r²SCAN run on Sc3Co2ZnIn3 [P-62m] finished: formation energy = -0.34 eV per atom
HSE run on ScCoSr2AsO3 [P4/nmm] finished: computed band gap = 0.00 eV
r²SCAN run on TaMo2C2 [R-3m] finished: computed band gap = 0.00 eV
HSE run on ordered GeTe0.875S0.125 [R3m] finished: computed band gap with spin-orbit coupling = 0.54 eV
Boltzmann equation in the hybrid HSE06 run on CrBF5 [C2/c] finished: mean width of the phonons, as a share of their frequency, at 300 K by the Boltzmann equation in HSE06 = 32.29 %
r2SCAN+rVV10 run on SnIn2Y [P4/mmm] finished: shear modulus = 24 GPa, Young's modulus = 64 GPa
HSE run on Ba5Nb4O15 [P-3m1], temperature: 300 finished: lattice thermal conductivity along c at 300 K by the Boltzmann equation in HSE06 = 1.55 W/(m K)
linear response in r2SCAN run on Zr5ScN6 [C2/m] finished: electron-phonon coupling λ = 0.66
r²SCAN run on K3YB2O6(110) surface [Pnnm] finished: surface energy = 0.68 J/m²
r²SCAN run on αII-VO5P(001) surface finished: ionization potential = 8.80 eV
r2SCAN, from the optical spectrum run on La3P2Te [P-3m1] finished: plasma energy of the free electrons = 2.94 eV
r2SCANh run on langasite-type SnGa5La3O14 finished: computed band gap = 5.03 eV [observed: band gap 4.6 eV (UV-vis absorption edge)]
Meep, on r2SCAN run on Zr5CoIn3 [P63/mcm] finished: contrast of the mask's dense lines = 95.0 %, mask's difference in best focus between two pitches = 6.4 nm
r²SCAN run on Ti2Sc3N4 [P-3m1], wavelength: 500, thickness: 10 finished: contrast of the reflectance between polarisations at 500 nm = 31 points
r2SCAN+rVV10 run on Hg2Tm5Te2 [Cmce] finished: formation energy = -0.97 eV per atom
Boltzmann equation in the hybrid HSE06 run on ilmenite-type ZnGeO3 [R-3] finished: share of the lattice thermal conductivity that is tunnelling between modes at 300 K by the Boltzmann equation in HSE06 = 4.33 %, ratio of the best direction's lattice thermal conductivity to the worst's at 300 K by the Boltzmann equation in HSE06 = 1.61, lattice thermal conductivity in its worst direction at 300 K by the Boltzmann equation in HSE06 = 6.23 W/(m K), mean width of the phonons, as a share of their frequency, at 300 K by the Boltzmann equation in HSE06 = 1.86 %, mean lattice thermal conductivity in HSE06 at 300 K = 8.77 W/(m K)
r²SCAN run on ZnMg3Ca [P2_1/m] finished: density = 2.44 g/cm³, energy above competing phases = 17 meV/atom, cohesive energy = 1.86 eV/atom, states at Fermi level = 0.46 per eV per atom
r²SCAN run on GaLaOS2 [Pbcm] finished: net magnetic moment = 0.00 μB per atom
r2SCAN+rVV10 run on Cu2SiTe3 [Cc] finished: lattice thermal conductivity along a at 300 K by the Boltzmann equation in r2SCAN = 7.23 W/(m K), lattice thermal conductivity along b at 300 K by the Boltzmann equation in r2SCAN = 6.78 W/(m K), lattice thermal conductivity along c at 300 K by the Boltzmann equation in r2SCAN = 7.03 W/(m K), free path beyond which half of the heat is carried at 300 K by the Boltzmann equation in r2SCAN = 152.4 nm, mean lattice thermal conductivity with one isotope of each element at 300 K by the Boltzmann equation in r2SCAN = 7.10 W/(m K), share of the heat-carrying phonons' scattering that is by four-phonon collisions at 300 K by the Boltzmann equation in r2SCAN = 12.7 %
r²SCAN run on BiGa2AlB4O12 [C2] finished: bulk modulus = 194 GPa
r2SCAN+rVV10 run on Mg3Ga2P4 [C2/c] finished: bulk modulus = 53 GPa
r2SCAN+DMFT at 600 K with J = 0.2 eV and a fixed double counting run on GaCrCo2 [Fm-3m], j: 0.2, double counting: fixed, bands: r2scan, kelvin: 600 finished: resistivity's change with a tenth of the assumed scattering rate = 65 %
HSE run on calcio-olivine (Ca2SiO4) finished: formation energy = -3.17 eV per atom [observed: formation enthalpy -3.336 eV/atom (γ, 298 K)]
r2SCAN+rVV10 run on ordered AgGaTe1.5Se0.5(101) surface [C2] finished: surface energy = 0.43 J/m²